DFT results

Formula  Space group  System  measured  Functional  Remark  Result
K2SCl4Br2  I4/mmm  -  -  HSE06  -  calculated lowest direct band-gap energy E_dir 2.859 eV; hole eff. mass (directional harmonic avg.) 1.337 mₑ
CsHAs2MoO9  P21/c  -  -  DD-r2SCANH+SOC  -  calculated lowest direct band-gap energy E_dir 6.688 eV
Mg3Zn5S6Te2  P3m1  -  -  HISS+SOC  -  calculated lowest direct band-gap energy E_dir 1.446 eV; hole eff. mass (directional harmonic avg.) 0.296 mₑ
RbPbCl3  R-3c  on the lattice of RbPbBr3  -  HSE06  -  calculated lowest direct band-gap energy E_dir 3.543 eV; hole eff. mass (directional harmonic avg.) 0.354 mₑ
Hf3ZrO8  Cmmm  -  -  GW (G0W0 from r2SCAN)  -  calculated lowest direct band-gap energy E_dir 5.070 eV
Ba2Ca4Si3GeO14  Pm  -  -  HSE06  -  calculated lowest direct band-gap energy E_dir 5.512 eV
Pb2SrCaS4  P2/m  -  -  evGW@r2SCAN  -  calculated lowest direct band-gap energy E_dir 2.787 eV
Ge4Se3Te  Pm  +1.6% uniaxial strain along [010], other dimensions held  -  GW (G0W0 from r2SCAN)  -  calculated lowest direct band-gap energy E_dir 1.240 eV
Pb2Be2S3Se  R3m  -  -  r2SCAN  -  calculated lowest direct band-gap energy E_dir 2.454 eV
CdP2  Pna21  +1% biaxial strain in the (100) plane  unstrained CdP2 (P43212): band gap 2.02 eV (single crystal, 293 K)  GLLB-SC  -  calculated lowest direct band-gap energy E_dir 2.544 eV
NaAuCl4  P21/c  -  -  HSE06@PBE  -  calculated lowest direct band-gap energy E_dir 2.773 eV
Ga5Al3P8  Amm2  -2% uniaxial strain along [001]  -  SOGGA  -  calculated lowest direct band-gap energy E_dir 1.179 eV
La2WO6  Pmn21  -1.5% biaxial strain in the (001) plane  -  rev-vdW-DF2  -  calculated lowest direct band-gap energy E_dir 2.845 eV
YSc2AlN4  Pmmm  -  -  GW (G0W0 from PBE)  -  calculated lowest direct band-gap energy E_dir 1.193 eV
AgIrS2  P-3m1  on the lattice of NaIrS2  -  HSE06  -  calculated lowest direct band-gap energy E_dir 1.619 eV; elastic constant C11 181.0 GPa; elastic constant C12 69.12 GPa; elastic constant C13 66.58 GPa; elastic constant C33 98.95 GPa; elastic constant C44 -5.31 GPa
Pb5H10N2Te2  C2/c  at 6 GPa  -  HSE06  -  calculated lowest direct band-gap energy E_dir 1.778 eV
Sn2Sb2Te3S2  Cm  -  -  r2SCANh  -  calculated lowest direct band-gap energy E_dir 0.665 eV
carbon bisulfide  P42/mnm  -  -  DD-PBE0+SOC  -  calculated lowest direct band-gap energy E_dir 4.896 eV
MgCu2SiSe4  Pmn21  +4.5% biaxial strain in the (010) plane  -  HSE06  -  calculated lowest direct band-gap energy E_dir 1.809 eV
LaTaN2O  Fmmm  started as Fmmm  LaTaN2O (alloy, Imma): band gap 2.0 eV (optical measurement)  mBJ  -  calculated lowest direct band-gap energy E_dir 1.401 eV
Mg3La2O6  R3m  -  -  evGW@r2SCAN  -  calculated lowest direct band-gap energy E_dir 3.792 eV
Zn8SeS3Te4  C2  -  -  HSE06  -  calculated lowest direct band-gap energy E_dir 2.417 eV; hole eff. mass (directional harmonic avg.) 0.361 mₑ
Ga5AlP2As4  Pmm2  +5.4% shear strain between [010] and [001]  -  GW (G0W0 from PBE)  -  calculated lowest direct band-gap energy E_dir 1.629 eV
Ag2Sc2Te3Se  Pc  on the lattice of Ag2In2Te3Se  -  r2SCAN0  -  calculated lowest direct band-gap energy E_dir 3.463 eV
SrPb2Te3  P-3m1  -  -  HSE06  -  calculated lowest direct band-gap energy E_dir 1.718 eV; hole eff. mass (directional harmonic avg.) 0.264 mₑ
Ge2SeTe  -  nanosheet, -1.5% uniaxial strain along a shortest lattice vector  -  HSE12s  -  calculated lowest direct band-gap energy E_dir 0.960 eV; hole eff. mass (directional harmonic avg.) 0.100 mₑ
Sc2BiSbS6  Cm  -  -  HSE06+D3(BJ)  -  calculated lowest direct band-gap energy E_dir 1.784 eV; hole eff. mass (directional harmonic avg.) 0.827 mₑ
FrRbK2Cl4  P2/m  -  -  DD-RSH-CAM  -  calculated lowest direct band-gap energy E_dir 8.275 eV; median of the optical transition energies 14.32 eV
C16H8N2  P-1  at 4 GPa  -  HSE06+D3  -  calculated lowest direct band-gap energy E_dir 1.871 eV; hole eff. mass (directional harmonic avg.) 1.787 mₑ
Cu2ZnSiO2Se2  Fmm2  at 8 GPa  -  HSE06  doubtful  calculated lowest direct band-gap energy E_dir 0.377 eV
C7H8N4Se  P21  -  -  rMGGAC  -  calculated lowest direct band-gap energy E_dir 2.674 eV
SbS2  C2/m  +1.5% biaxial strain in the (001) plane  -  GW (G0W0 from r2SCAN)  -  calculated lowest direct band-gap energy E_dir 1.831 eV